Calculated properties

With GGA-PBE, we obtain for tetragonal lanthanum aluminum oxide (LaAlO3) in I4/mcm, #140 (remark: without LO-TO splitting) a highest-frequency Γ mode without LO–TO splitting of 730 cm-1.
With GGA-PBE, we obtain for Cs2YAsSe in P-6m2 a volume per atom of 48.0 Å3/atom.
With r2SCAN meta-GGA, we obtain for La2LuAl3Se9 in Cmmm (at 6 GPa) (remark: doubtful) a near-Fermi-level density of states (DOS, window half-width ≈ 0.4 eV) of 0.097 states/eV per atom.
Calculations on BaPt2S3 in P41212 (+1.6% biaxial strain in the (001) plane, other dimensions held) with GGA-PBE yield a mean NN distance of 2.486 Å, a minimum distance from Pt to its nearest neighbors of 2.332 Å and a longest Pt bond length in the first coordination shell of 2.360 Å.
With r2SCAN meta-GGA, we obtain for BaAl4 in I4/mmm (at 4 GPa) a change in cell volume of -6.286 %.
With r2SCAN meta-GGA, we obtain for hcp rhenium in P6_3/mmc, #194 (at 10 GPa) a volume per atom of 14.4 Å3/atom. Measurements on Re (P63/mmc) at ambient pressure find a volume of 14.71 Å³/atom (diffraction).
With PBE+D3(BJ), we obtain for monoclinic SnSTe in P2_1/m, #11 (+3% biaxial strain in the (010) plane) a lattice parameter along the a axis of 6.281 Å, a lattice constant b of 3.799 Å, a c-axis length of 6.944 Å, a theoretical density of 5.585 g/cm3, a mean NN distance of 2.730 Å and a minimum distance from Sn to its nearest neighbors of 2.612 Å.
Calculations on orthorhombic Sn3HfO8 in Pmmm, #47 with r2SCAN meta-GGA yield a formation energy from the elements of -2.40 eV/atom.
With GGA-PBEsol, we obtain for orthorhombic AlIn2ScN4 in Cmmm, #65 a lattice parameter along the a axis of 6.331 Å, a lattice constant b of 8.949 Å, a c-axis length of 3.182 Å, a theoretical density of 6.588 g/cm3 and a mean NN distance of 2.184 Å.
Calculations on FeB-type zirconium monosilicide with GGA-PBEsol yield a longest Zr bond length in the first coordination shell of 2.904 Å.
Calculations on trigonal BiInZnNi in P3m1, #156 (+1% biaxial strain in the (0001) plane) with DFT-LDA yield a near-Fermi-level density of states (DOS, window half-width ≈ 0.2 eV) of 0.384 states/eV per atom, a mean Fermi velocity ⟨v_F⟩ of 8.186 10⁵ m/s, a strain-induced change in total energy of 1.779 meV per atom and a mean in-plane stress (negative in compression) of 1.497 GPa.
With optB88-vdW, we obtain for trigonal GeSi2C3 in P3m1, #156 a calculated energy gap of 1.48 eV.
With PET-OMat-S (machine-learned potential), we obtain for HgZnSnS4 in I-4 a single-crystal elastic constant C44 of 24.32 GPa.
Calculations on orthorhombic MoTi in Cmmm, #65 (-2.4% uniaxial strain along [010], other dimensions held) with PBEsol+SOC yield a near-Fermi-level density of states (DOS, window half-width ≈ 0.2 eV) of 1.228 states/eV per atom and a mean Fermi velocity ⟨v_F⟩ of 4.381 10⁵ m/s.
Calculations on monoclinic Mo2W3Ta in Cm, #8 with DFT-LDA yield a near-Fermi-level density of states (DOS, window half-width ≈ 0.2 eV) of 0.422 states/eV per atom.
With GGA-PBEsol, we obtain for CoAl in P63/mmc (spins alternating (0001) planes) a near-Fermi-level density of states (DOS, window half-width ≈ 0.4 eV) of 0.860 states/eV per atom, a maximum site-projected spin moment of 0.648 μ_B and an E − E(FM start) of -5.72 meV per Co atom.
Calculations on rhombohedral Al4P2AsSb in R3m, #160 with GGA-PBE (remark: without LO-TO splitting) yield a highest-frequency Γ mode without LO–TO splitting of 435 cm-1.
With GGA-PBE, we obtain for orthorhombic cadmium selenate (CdSeO4) in Cmcm, #63 (+2.25% uniaxial strain along [100]) a lattice parameter along the a axis of 5.821 Å, a lattice constant b of 8.617 Å, a c-axis length of 7.292 Å, a theoretical density of 4.637 g/cm3, a mean NN distance of 1.766 Å and a minimum distance from Cd to its nearest neighbors of 2.247 Å.
Calculations on tetragonal gallium(III) antimonide (GaSb) in I-4m2, #119 with r2SCAN meta-GGA yield a lattice parameter along the a axis of 5.465 Å, a c-axis length of 3.135 Å, a theoretical density of 6.793 g/cm3, a mean NN distance of 2.843 Å, a minimum distance from Ga to its nearest neighbors of 2.843 Å and a longest Ga bond length in the first coordination shell of 3.135 Å. As measured, GaSb (F-43m) has a density of 5.62 g/cm³ (298 K).
With PW91, we obtain for rock-salt lead(II) selenide in Fm-3m, #225 a formation energy from the elements of -0.58 eV/atom. When PbSe (Fm-3m) is measured, the formation enthalpy is -25.1 kcal/mol, or -0.544 eV/atom (298 K, hot-zone calorimetry).
Calculations on trigonal InCoNi in P3m1, #156 with SevenNet-0 (machine-learned potential) (remark: without LO-TO splitting) yield a highest-frequency Γ mode without LO–TO splitting of 195 cm-1.
Calculations on Cu2O in Pn-3m (-3% uniaxial strain along [111]) with PBE+U yield a volume per atom of 13.8 Å3/atom. Experiment gives unstrained Cu2O (Pn-3m) a volume of 12.96 Å³/atom (diffraction).
With GGA-PBEsol, we obtain for full-Heusler AlFe2V (-1.5% uniaxial strain along [001]) a theoretical density of 7.078 g/cm3, a mean NN distance of 2.436 Å, a minimum distance from Al to its nearest neighbors of 2.436 Å, a longest Al bond length in the first coordination shell of 2.436 Å and a mean lateral strain ε_lat of 0.357 %.
With GGA-PBEsol, we obtain for Co3NiSi8 in Pm-3m (+1.6% uniaxial strain along [001]) a near-Fermi-level density of states (DOS, window half-width ≈ 0.4 eV) of 0.305 states/eV per atom.
With GGA-PBEsol, we obtain for orthorhombic V3NbO8 in Immm, #71 a volume per atom of 10.2 Å3/atom.
Calculations on L12 trinickel silicide (+1% biaxial strain in the (001) plane) with WC yield a mean Fermi velocity ⟨v_F⟩ of 1.682 10⁵ m/s.
Calculations on monoclinic tungstic oxide in P2_1/c, #14 (-2% biaxial strain in the (001) plane) with GGA-PBEsol yield a strain-induced change in total energy of 2.871 meV per atom and a mean in-plane stress (negative in compression) of -1.625 GPa.
Calculations on rhombohedral Zn2CdMg2O5 in R3m, #160 (R3m order with 30% unlike pairs) with PBEsol+D3 (remark: doubtful: it includes the strain energy of another functional's geometry) yield an energy relative to the R3m ordering with 40% unlike pairs of -1.554 meV per atom.
With MACE-MPA-0 (machine-learned potential), we obtain for trigonal FeCrAs2 in P-3m1, #164 (remark: doubtful: it relaxed to a cell whose proportions differ from the given one's by over 8%) a B_0 of 89 GPa.
With r2SCAN meta-GGA, we obtain for monoclinic CuCoTi2 in P2_1/m, #11 a volume per atom of 13.8 Å3/atom.
Calculations on tetragonal bismuth oxyselenide (Bi2O2Se) in I4/mmm, #139 (-1.5% uniaxial strain along [001]) with HSE06@PBE yield a calculated lowest direct bandgap of 2.202 eV.
With GGA-PBE, we obtain for monoclinic HfO2 in P21/c (-1.5% uniaxial strain along [010]) a strain-induced change in total energy of 2.198 meV per atom and a uniaxial normal stress (compression negative) of -3.882 GPa.